DFT results

| compound | space group | experimental value | method | remark | volume [Å³/atom] |
|---|---|---|---|---|---|
| orthorhombic K2AgSb | Cmcm, #63 | K2AgSb (C2221): volume = 33.97 Å³/atom (diffraction) | GGA-PBE | - | 35.3 |
| cubic TaMo | Pm-3m, #221 | - | EAM (force field) | - | 16.7 |
| zinc-blende CdTe | F-43m, #216 | volume = 34.01 Å³/atom (diffraction) | GGA-PBE | - | 36.3 |
| NiAs-type CrTe | - | volume = 21.31 Å³/atom (diffraction) | MACE-MPA-0 (machine-learned potential) | - | 23.3 |
| monoclinic Al6As5P | Cm, #8 | - | GFN1-xTB (tight binding) | - | 21.6 |
| triclinic In2ScGaAl4O12 | P1, #1 | - | GGA-PBEsol | doubtful: it relaxed to a cell whose proportions differ from the given one's by over 8% | 10.8 |
| orthorhombic CdScInSe4 | P222, #16 | - | MACE-MPA-0 (machine-learned potential) | - | 30.7 |
| orthorhombic SrAu2Ge2 | Fmmm, #69 | SrAu2Ge2 (I4/mmm): volume = 21.05 Å³/atom (diffraction) | GGA-PBEsol | - | 21.0 |
| rhombohedral Cu5Zn2 | R-3m, #166 | - | PET-OMat-S (machine-learned potential) | - | 12.5 |
| monoclinic Bi2TeSSe | Pm, #6 | - | optB88-vdW | - | 30.5 |
| triclinic Zn3CdGe2Si2O12 | P1, #1 | - | GGA-PBEsol | - | 9.1 |
| rhombohedral C | R-3m, #166 | C (Fd-3m): volume = 5.67 Å³/atom (313 K, diffraction) | rev-vdW-DF2 | - | 9.0 |
| monoclinic MoSTe | Cm, #8 | - | PET-OMAD-S+D3(BJ) (machine-learned potential) | - | 19.8 |
| 3R-MoSe2 | R3m, #160 | - | CHGNet 0.3.0+D3(BJ) (machine-learned potential) | - | 19.8 |
| Cr5Te3S5 | Cm | - | GGA-PBEsol | - | 18.7 |
| luzonite AlGa3As4 | - | - | r²SCAN | - | 22.9 |
| rhombohedral Al2CS | R3m, #160 | - | PET-OMAD-S (machine-learned potential) | - | 15.3 |
| corundum-type In2O3 | R-3c | volume = 12.61 Å³/atom (diffraction) | DFT-LDA | - | 12.4 |
| tetragonal La2MnCoSn2 | P-4m2, #115 | - | MACE-MPA-0 (machine-learned potential) | - | 25.4 |
| cubic Cd2SnO4 | - | Cd2SnO4 (Pbam): volume = 12.51 Å³/atom (diffraction) | SevenNet-l3i5 (machine-learned potential) | - | 14.5 |
| rhombohedral GeSb2Se2Te2 | R3m, #160 | - | rev-vdW-DF2 | - | 28.6 |
| YAl2Ge2 | P-3m1 | volume = 20.52 Å³/atom (diffraction) | PET-OMat-S (machine-learned potential) | - | 21.1 |
| CsCl-type AgY | - | volume = 23.52 Å³/atom (diffraction) | MACE-MPA-0 (machine-learned potential) | - | 24.4 |
| trigonal Cd2SeTe | P3m1, #156 | - | PET-OMat-S (machine-learned potential) | - | 33.1 |